* orthorhombic TiYSi (space group Pnma, No. 62): r²SCAN spontaneous magnetization 0.35 T, Fermi-level spin polarization -3 %
* orthorhombic Pd3Ni2Co (space group Pmmn, No. 59): r²SCAN spontaneous magnetization 0.69 T, Fermi-level spin polarization -61 %
* D019 GaFe3: r²SCAN spontaneous magnetization 1.76 T, Fermi-level spin polarization -22 %
* hexagonal Ni2Co3La (space group P6/mmm, No. 191): r²SCAN spontaneous magnetization 0.69 T, Fermi-level spin polarization -65 %
* CoRh2Pt3 (space group P21/m): r²SCAN spontaneous magnetization 0.66 T, Fermi-level spin polarization -3 %
* triclinic TiPaFe2O6 (space group P1, No. 1): r²SCAN+U spontaneous magnetization 0.096 T
* YFe6Ga6 (space group Immm): r²SCAN spontaneous magnetization 0.83 T, Fermi-level spin polarization 46 %; vs expt.: YFe6Ga6 (alloy, I4/mmm): saturation moment per atom = 0.6615 μB (magnetization)
* cubic Co6La12Ge (space group Im-3, No. 204): r²SCAN spontaneous magnetization 0.013 T, Fermi-level spin polarization -3 %
* orthorhombic EuSbO2Br (space group Cmcm, No. 63): r²SCAN spontaneous magnetization 0.83 T
* orthorhombic EuAtCl (space group Pnma, No. 62): r²SCAN+rVV10 spontaneous magnetization 0.87 T
* Cr21Fe2C6 (space group Fm-3m): r²SCAN spontaneous magnetization 0.005 T, Fermi-level spin polarization 36 %
* Mg14MnGa (space group Amm2): r²SCAN spontaneous magnetization 0.14 T, Fermi-level spin polarization -15 %